Computed values

Al2CS (space group R3m); HSEsol; computed smallest valence-to-conduction band gap at the same k-point: 2.604 eV
(001) lithium metagallate surface (space group I41/amd), 6.4 Å thick layer; r2SCAN; computed smallest valence-to-conduction band gap at the same k-point: 2.490 eV; vs measured: bulk LiGaO2 (Pna21): band gap 5.6 eV (powder, optical band gap)
orthorhombic Sb2Se3 (space group Pnma); optB88-vdW; computed smallest valence-to-conduction band gap at the same k-point: 0.885 eV; vs measured: smallest direct gap 1.17 eV (orthorhombic, 298 K)
ordered In0.5Ga0.5S (space group P63mc); HSE06@PBE; computed smallest valence-to-conduction band gap at the same k-point: 1.783 eV
Al4RuOs (space group C2/m); r2SCAN; computed smallest valence-to-conduction band gap at the same k-point: 0.589 eV
Ge (space group P43212), (001) surface, 5.3 Å film, hydrogen-capped; HSE06@PBE; computed smallest valence-to-conduction band gap at the same k-point: 2.736 eV
MgScGaO4 (space group R3m), (11-20) surface, 6.6 Å film; PBEsol; computed smallest valence-to-conduction band gap at the same k-point: 3.256 eV
(110) lithium fluoride surface, 12.9 Å thick layer; rSCAN; computed smallest valence-to-conduction band gap at the same k-point: 6.874 eV; vs measured: bulk LiF (Fm-3m): band gap 13.7 eV (single crystal, direct)
CdBaSbF (space group P4/nmm); HSE06@PBE; computed smallest valence-to-conduction band gap at the same k-point: 0.841 eV
(11-20) TiSiC2 surface (space group P3m1), 6.5 Å thick layer; HSE06; computed smallest valence-to-conduction band gap at the same k-point: 1.679 eV
boron nitride (space group P-6m2), atomically thin sheet, 1-layer-thick film; PBE0@PBE; computed smallest valence-to-conduction band gap at the same k-point: 6.842 eV; vs measured: BN (hexagonal layered, P63/mmc): smallest direct gap 6.36 eV (film, 300 K, photocurrent excitation spectroscopy)
(11-20) AlInPSb surface (space group R3m), 4.3 Å thick layer; HSE06@PBE; computed smallest valence-to-conduction band gap at the same k-point: 2.436 eV